With DFT-PBEsol, we obtain for MgSnF6 (space group Fm-3m) a mean electron mass of 0.61 m_e. Calculations on monoclinic Cs3RbLi2P2 (cesium rubidium lithium phosphide) (space group No. 6) (ε_[100] = -3%, uniaxial) with DFT-r2SCAN yield a longest distance from Cs to its first shell of neighbours of 4.654 Å and a mean transverse strain of 1.223 %. With r2SCAN+SOC, we obtain for trigonal intermetallic Ni2AuSn2 (space group No. 156) (pressurized to 3 GPa) a density of states within about 0.2 eV of the Fermi level of 0.374 states/eV per atom. With DFT (LDA), we obtain for PNO2F6 (space group C2/m) (at 3 GPa) a theoretical band gap of 4.0 eV. With PET-OMAD-S (machine-learned potential), we obtain for cubic intermetallic Ca2AgSn (space group No. 225) a volume of 26 Å³/atom. In experiments on TiC (Fm-3m), the volume is 10.13 Å³/atom (diffraction). Calculations on hexagonal titanium carbide (space group No. 191) with PET-OMat-S (machine-learned potential) yield a volume of 11 Å³/atom. Calculations on tetragonal Ga3AsBi2 (space group No. 119) with LAK yield a density of states within about 0.2 eV of the Fermi level of 0.025 states/eV per atom. With vdW-DF-C09, we obtain for orthorhombic Y4AsTe3 (space group No. 65) a theoretical band gap of 0.0 eV. With DFT-r2SCAN, we obtain for Y4Ga3Si (space group Cm) a density of 5.272 g/cm³, a mean distance to the nearest neighbour of 2.791 Å, a lattice constant a of 8.654 Å, a lattice constant b of 8.023 Å, a lattice constant c of 5.797 Å and a β of the conventional cell of 111.9 °. With DFT-PBEsol, we obtain for hexagonal intermetallic Mg2CoSn (space group No. 194) an energy of formation of -0.1 eV/atom. Calculations on tetragonal Rb2SeBr4 (space group No. 139) with DFT-PBEsol yield a volume of 37 Å³/atom. Calculations on hexagonal TiNiGe (titanium nickel germanide) (space group No. 189) (constrained to the TiPdGe lattice) with SOGGA yield a density of states within about 0.2 eV of the Fermi level of 0.698 states/eV per atom.